Computed values

With r²SCAN, we obtain for a (10-10) slab of Ba3Bi3TaO12 (R-3m) a γ_surf of 0.7 J m-2.
With Boltzmann equation in r2SCAN+rVV10, we obtain for SrLaAgTe3 (Pnma) (temperature: 300) a directionally averaged lattice thermal conductivity κL at 300 K from the r2SCAN phonon BTE of 1.05 W/(m·K), a r2SCAN BTE phonon thermal conductivity κph in the direction of poorest heat conduction at 300 K of 0.73 W/(m·K), a ratio of largest to smallest principal lattice thermal conductivity at 300 K from the phonon Boltzmann equation at the r²SCAN level of 2.02, a mean relative phonon linewidth at 300 K (dispersion-corrected r2SCAN) of 2.5 % and a relative coherence contribution to the lattice thermal conductivity at 300 K (dispersion-corrected r2SCAN) of 14 %.
With Meep, on r2SCAN, we obtain for Ba4Cu3Si20 clathrate a wire grid polarizer contrast ratio at 365 nm of 46.6 dB and a 365 nm transmittance as a wire-grid polarizer of 61 %.
With HSE, we obtain for Cd4Sb3As (Pc) a calculated smallest valence-to-conduction band separation at the same k-point of 0.47 eV.
Calculations on SrPo3 (I4/mmm) with r²SCAN yield a calculated bandgap of 0.0 eV.
With HSE06 fit to orders, we obtain for LiFe2CrV2O8 (P43212) (transition: Curie) a MFA Curie temperature from a fit to magnetic orderings calculated with HSE06 of 489 K, a Weiss temperature θ from exchange constants fitted to HSE06 spin-configuration energies of -498 K, a magnon bandwidth W from a fit to HSE06 energies of magnetic configurations of 100 meV and a spin-wave stiffness D from HSE06 energy mapping of 735 meV Å².
Calculations on BeGa2O4 (P21/m) (temperature: 300) with r²SCAN yield a lattice contribution to the thermal conductivity at 300 K, maximized over direction (Boltzmann equation, r2SCAN functional) of 35.28 W/(m·K), an average LTC at 300 K excluding isotope scattering, from r2SCAN Boltzmann transport calculations of 21.71 W/(m·K), a τ_4ph⁻¹/τ_tot⁻¹ for heat-carrying modes (r2SCAN-BTE, T = 300 K) of 7.6 %, a Λ at κ_cum/κL = 0.5 (r2SCAN phonon BTE, 300 K) of 40.7 nm, an aa component of the lattice thermal conductivity tensor at 300 K (BTE with r2SCAN force constants) of 15.28 W/(m·K) and a BTE-calculated b-direction phonon thermal conductivity κph at 300 K in r2SCAN of 35.28 W/(m·K).
With rev-vdW-DF2, we obtain for PoTe (Cmcm) an atomic volume of 35 A^3/atom.
Calculations on Li3W2N4 (P-6m2) with r²SCAN yield a compression modulus of 157 GPa.
Calculations on MgGa3GeN5 (C2221) with HSE yield a calculated smallest valence-to-conduction band separation at the same k-point of 3.29 eV and a calculated band gap with SOC of 3.29 eV.
Calculations on Lu3Pt4 (R-3) with r²SCAN yield a magnetization M of 0.0 μ_B/atom.
Calculations on a (0001) slab of Hf3TeSe5 (P31m) with r2SCAN+rVV10 yield a γ_surf of 0.1 J m-2.
Calculations on matlockite-type yttrium oxychloride with r²SCAN yield an atomic volume of 17 A^3/atom. In experiments on it, the volume is 16.75 Å³/atom (diffraction).
Calculations on Zr3Ni2AlN (Fd-3m) with r²SCAN yield an atomic volume of 15 A^3/atom.
Calculations on SrCaO2 (P4/mmm) with r²SCAN yield an aa component of the lattice thermal conductivity tensor at 300 K (BTE with r2SCAN force constants) of 7.06 W/(m·K), a BTE-calculated b-direction phonon thermal conductivity κph at 300 K in r2SCAN of 7.06 W/(m·K), a c-axis κ_lat at 300 K from first-principles Boltzmann transport (r²SCAN) of 6.28 W/(m·K), a Λ at κ_cum/κL = 0.5 (r2SCAN phonon BTE, 300 K) of 31.6 nm, an average LTC at 300 K excluding isotope scattering, from r2SCAN Boltzmann transport calculations of 6.83 W/(m·K) and a τ_4ph⁻¹/τ_tot⁻¹ for heat-carrying modes (r2SCAN-BTE, T = 300 K) of 16.0 %.
With HSE, we obtain for Ca2AlSiAs (P63/mmc) a calculated smallest valence-to-conduction band separation at the same k-point of 0.99 eV, a density ρ of 2.82 g/cm3 and an energy relative to competing phases of 67 meV atom⁻¹.
With HSE, we obtain for Zn2TaN3 (Cmc21) an atomic volume of 13 A^3/atom.
Calculations on Mg2In4Se3S5 (P3m1) with r2SCAN+rVV10 yield a magnetization M of 0.0 μ_B/atom.
With r²SCAN, we obtain for ThPaSbTe (P4/nmm) an atomic volume of 28 A^3/atom.
With GGA-PBEsol, we obtain for K2Mo3ReO12 (R-3m) a resistivity of a square wire of width 8 nm at 300 K of 28.2 micro-ohm cm.
Calculations on Ga4As4H4IBr3 (Pm) with r2SCAN+rVV10 yield a compression modulus of 27 GPa.
With r2SCAN+rVV10, we obtain for Ag2HgSnTe4 (I-4) a magnetization M of 0.0 μ_B/atom.
Calculations on BiSbSe3S (Cm) (temperature: 600, bands: hse06, doping: 19) with r2SCAN's bands fitted to HSE06's (with spin-orbit coupling) yield a bandgap of the input band structure (HSE06 with spin-orbit coupling, negative if the bands overlap) of 1.04 eV.
Calculations on the (0001) surface of NaNiIO6 (P312) (no spin) with r2SCAN+U yield a γ_surf of 1.6 J m-2.